Computed values

r²SCAN gives Cs$_{2}$HfF$_{6}$ in P$\bar{3}$m1 a formation energy from the elements of -3.7 eV/atom. HSE predicts that CsAlF$_{4}$ in P4/mmm has a calculated bandgap of 9.4 eV. r²SCAN predicts that YPt$_{5}$Al$_{2}$ in I4/mmm has a magnetic moment of 0.0 μB per atom. In the lab, BPO4 (high-cristobalite type, I-4) shows a density of 2.76 g/cm³ (flotation). GGA-PBE predicts that BPO$_{4}$ in Pc has a density ρ of 2.68 g/cm³, a ΔE vs. competing phases of 8 meV/atom and a cohesive energy (E$_{coh}$) of 5.98 eV/atom. HSE predicts that CaLaF$_{5}$ in I4$_{1}$md has a calculated direct band gap of 9.10 eV. r²SCAN gives CsCoS2 in Immm a calculated direct band gap of 0.37 eV. GGA-PBE gives Sr$_{2}$(NO$_{3}$)(OH)$_{3}$ in P$\bar{6}$2m a formation energy from the elements of -1.6 eV/atom. r²SCAN+rVV10 gives Sillén-type BaBiO$_{2}$Br in Cmcm a density ρ of 6.71 g/cm³, a ΔE vs. competing phases of -76 meV/atom and a cohesive energy (E$_{coh}$) of 4.58 eV/atom. r²SCAN+U predicts that KCrTi$_{2}$O$_{6}$ in C2/m has a density ρ of 3.70 g/cm³. r²SCAN+rVV10 gives Rb$_{2}$Tl$_{2}$In in I4/mmm a formation energy from the elements of -0.1 eV/atom. r²SCAN predicts that K$_{3}$Au$_{12}$Si$_{4}$ in R3m has a magnetic moment of 0.0 μB per atom. GGA-PBE gives Cs3EuAlTe4 in P1 a calculated direct band gap of 0.39 eV. r²SCAN+rVV10 predicts that Cr2S2IBr in Pmm2 has a density ρ of 4.34 g/cm³, a ΔE vs. competing phases of 9 meV/atom and a cohesive energy (E$_{coh}$) of 3.73 eV/atom. r²SCAN+rVV10 predicts that LiScTe$_{2}$ in P$\bar{3}$m1 has a magnetic moment of 0.0 μB per atom. When BaZn2As2 (tetragonal ThCr2Si2-type (beta), I4/mmm) is measured, the band gap is 0.23 eV (ceramic, four-probe dc conductivity). r²SCAN+rVV10 gives BaZn$_{2}$As$_{2}$ in P$\bar{3}$m1 a calculated bandgap of 0.6 eV. r²SCAN predicts that Zn$_{2}$Ni$_{3}$OsO$_{8}$ in R$\bar{3}$m (remark: the magnetic order is undecided) has a largest atomic magnetic moment of 1.42 Bohr magnetons, a μ$_{0M}$ of 0.00 T, a Fermi-level spin polarization magnitude of 0.0 % and an energy of the lowest non-ferromagnetic order relative to the ferromagnetic state of -17 meV per magnetic atom. r²SCAN predicts that PaIr2 in Fd-3m has a density ρ of 19.10 g/cm³, a ΔE vs. competing phases of 85 meV/atom, a cohesive energy (E$_{coh}$) of 7.71 eV/atom and a density of states at the Fermi level of 0.72 per eV per atom. When BP (phase not stated) is measured, the formation enthalpy is -27.6 kcal/mol (298 K, crystalline, fluorine bomb calorimetry). GGA-PBE gives BP in P6$_{3}$mc a formation energy from the elements of -0.4 eV/atom. r²SCAN+rVV10 gives CsTlSnSe3 in P-1 a formation energy from the elements of -0.7 eV/atom. r²SCAN predicts that Nb$_{3}$Ni$_{2}$Os$_{7}$ in P4/mmm has a cell volume per atom of 14 Å³ per atom. the RPA on formation and cohesion (on PBEsol's orbitals) predicts that BaZnSn in P63/mmc (remark: from white Sn) has a formation energy in the random phase approximation of -0.63 eV/atom. r²SCAN+U predicts that Li$_{2}$NiF$_{5}$ in P$\bar{1}$ has a magnetic moment of 0.0 μB per atom. GGA-PBE predicts that NaScMnH$_{7}$ in P1 has a cell volume per atom of 8 Å³ per atom. GGA-PBE predicts that Mg$_{3}$NiO$_{4}$ in Pm$\bar{3}$m has a formation energy from the elements of -2.2 eV/atom. r²SCAN+rVV10 predicts that KCuS in Pnma has a shear modulus of 4 GPa and a Young's modulus E of 13 GPa. r²SCAN gives Ni$_{2}$CoTeO$_{6}$ in R$\bar{3}$ a magnetic moment of 0.0 μB per atom. r²SCAN gives CuPdO$_{2}$ in I4$_{1}$/amd a formation energy from the elements of -0.7 eV/atom. r²SCAN predicts that TiP-type MoC has a cell volume per atom of 10 Å³ per atom. r²SCAN predicts that TlReO$_{4}$ in I4$_{1}$/amd has a formation energy from the elements of -1.6 eV/atom. r²SCAN+U predicts that Yb$_{6}$Ni$_{3}$Al$_{7}$O$_{24}$ in R$\bar{3}$c has a cell volume per atom of 11 Å³ per atom. GGA-PBE predicts that Co$_{3}$Zn in P6$_{3}$/mmc has a density ρ of 8.71 g/cm³, a ΔE vs. competing phases of 75 meV/atom, a cohesive energy (E$_{coh}$) of 3.99 eV/atom and a density of states at the Fermi level of 1.35 per eV per atom. r²SCAN predicts that RbMnO$_{2}$ in P$\bar{4}$ has a calculated bandgap of 0.0 eV.